Simulation summary

Ca$_{3}$NaSbO$_{6}$ (R$\bar{3}$c, rhombohedral), element: Sb / r2SCAN, harmonic / root-mean-square displacement of Sb along one axis at 298 K by r2SCAN: 0.056 Å
SnCdSiO$_{5}$ (C2/c, monoclinic) / HSE06 hybrid DFT / calculated least direct gap: 4.27 eV / density: 5.71 g/cm³ / energy above competing phases: 9 meV/atom
KLaF4 (I41/amd) / DD-r2SCANH with spin-orbit coupling / excess of the least direct gap over the band gap by DD-r2SCANH: 0.00 eV
Ga$_{2}$Ca$_{5}$As$_{6}$ (Pbam, orthorhombic) / r2SCAN meta-GGA / volume: 24 Å³ per atom [lab value: volume 23.90 Å³/atom (diffraction)]
MoPbBa$_{2}$O$_{6}$ (R3, rhombohedral) / r2SCAN meta-GGA / volume: 16 Å³ per atom
Al$_{2}$K$_{2}$Sb$_{2}$O$_{7}$ (R$\bar{3}$m, rhombohedral) / DFT (PBEsol) / formation energy: -2.1 eV per atom
tantalum oxide dichloride (TaOCl$_{2}$) (C2/m, monoclinic) / r2SCAN+rVV10 / net magnetic moment: 0.0 μB per atom
In$_{2}$La$_{6}$C (Fm$\bar{3}$m, cubic) / r2SCAN meta-GGA / volume: 31 Å³ per atom